{"compound": "Ag2Ga3", "space_group": "P-3m1, #164", "method": "PET-OMat-S (machine-learned potential)", "bulk modulus B [GPa]": 65}
{"compound": "Zr2Mo2CN", "space_group": "I-4m2, #119", "method": "DFT-PBEsol", "bulk modulus B [GPa]": 184}
{"compound": "antifluorite Na2O", "system": "at a pressure of 5 GPa", "method": "DFT-PBEsol", "bulk modulus B [GPa]": 70, "experiment": "Na2O (Fm-3m) at ambient pressure: bulk modulus 55.6 GPa (synchrotron powder X-ray diffraction in a diamond anvil cell)"}
{"compound": "GaBP2", "space_group": "P3m1, #156", "method": "DFT-PBEsol", "bulk modulus B [GPa]": 112}
{"compound": "SrHgO2", "space_group": "R-3m, #166", "method": "PET-OMAD-S (machine-learned potential)", "bulk modulus B [GPa]": 60}
{"compound": "Rh", "method": "DFT-PBEsol", "bulk modulus B [GPa]": 297, "experiment": "bulk modulus 270.4 GPa (298 K, isothermal)"}
{"compound": "VWCS", "space_group": "R3m", "method": "DFT-PBEsol", "bulk modulus B [GPa]": 215}
{"compound": "InAl2BN4", "space_group": "P-42m", "system": "+2% uniaxial strain along [001]", "method": "DFT-PBEsol", "bulk modulus B [GPa]": 204}
{"compound": "Ti3BPb", "space_group": "Pm-3m, #221", "method": "PET-OMAD-S (machine-learned potential)", "bulk modulus B [GPa]": 123}
{"compound": "TiSi2C3", "space_group": "P3m1, #156", "method": "DFT-PBEsol", "bulk modulus B [GPa]": 200}
{"compound": "B2 RuAl", "space_group": "Pm-3m, #221", "system": "at a pressure of 12 GPa", "method": "DFT-PBEsol", "bulk modulus B [GPa]": 272, "experiment": "RuAl (Pm-3m) at ambient pressure: bulk modulus 208 GPa (polycrystal, experimental column of Table 8)"}
{"compound": "WNbMo2", "space_group": "P2/m, #10", "method": "DFT (r2SCAN)", "bulk modulus B [GPa]": 259}
{"compound": "Al2NP", "space_group": "R-3m, #166", "method": "DFT (r2SCAN)", "bulk modulus B [GPa]": 158}
{"compound": "ZnTe", "method": "PET-OMAD-S (machine-learned potential)", "bulk modulus B [GPa]": 49, "experiment": "bulk modulus 50.9 GPa"}
{"compound": "In4SbAs3", "space_group": "P-43m, #215", "method": "DFT-PBEsol", "bulk modulus B [GPa]": 51}
{"compound": "Ca2AsBr", "space_group": "R-3m, #166", "method": "DFT-PBEsol", "bulk modulus B [GPa]": 35}
{"compound": "Ga2AlSb3", "space_group": "P3m1, #156", "method": "DFT-PBEsol", "bulk modulus B [GPa]": 53}
{"compound": "GaBAs2", "space_group": "R3m", "system": "-2.25% biaxial strain in the (0001) plane", "method": "DFT-PBEsol", "bulk modulus B [GPa]": 105}
{"compound": "InAlP2", "space_group": "P3m1, #156", "system": "-0.8% (0001) biaxial strain", "method": "DFT-PBEsol", "bulk modulus B [GPa]": 79}
{"compound": "AgAl", "space_group": "P6_3/mmc, #194", "method": "DFT-PBEsol", "bulk modulus B [GPa]": 105}
{"compound": "TiMoN2", "space_group": "P-6m2, #187", "method": "MACE-MPA-0 (machine-learned potential)", "bulk modulus B [GPa]": 347}
{"compound": "BeZnS2", "space_group": "P3m1, #156", "method": "PET-MAD-S 1.6 (machine-learned potential)", "bulk modulus B [GPa]": 83}
{"compound": "CsCl-type TiOs", "method": "rev-vdW-DF2", "bulk modulus B [GPa]": 256}
{"compound": "CsCl-type ScZn", "method": "PET-OMAD-S (machine-learned potential)", "bulk modulus B [GPa]": 75}
{"compound": "rock-salt SrSe", "space_group": "Fm-3m", "method": "DFT-PBEsol", "bulk modulus B [GPa]": 45, "experiment": "bulk modulus 43 GPa (NaCl type, mean cation polyhedral modulus, equals crystal's by symmetry)"}
{"compound": "LuZnSn", "space_group": "F-43m, #216", "method": "DFT-PBEsol", "bulk modulus B [GPa]": 68}
{"compound": "TiHfCN", "space_group": "P4/mmm, #123", "method": "MACE-MPA-0 (machine-learned potential)", "bulk modulus B [GPa]": 275}
{"compound": "rock salt PbSe", "system": "at a pressure of 8 GPa", "method": "DFT-PBE", "bulk modulus B [GPa]": 80, "experiment": "PbSe (Fm-3m) at ambient pressure: bulk modulus 54.1 GPa (298 K)"}
{"compound": "Sr3Ca", "space_group": "Pm-3m, #221", "method": "PET-OMAD-S (machine-learned potential)", "bulk modulus B [GPa]": 13}
{"compound": "Ru5Ir", "space_group": "R32, #155", "method": "SevenNet-l3i5 (machine-learned potential)", "bulk modulus B [GPa]": 317}
{"compound": "YTaO4", "space_group": "I4_1/amd, #141", "method": "DFT-PBEsol", "bulk modulus B [GPa]": 137}
{"compound": "MgZn2Se3", "space_group": "I-4m2", "method": "WC", "bulk modulus B [GPa]": 56}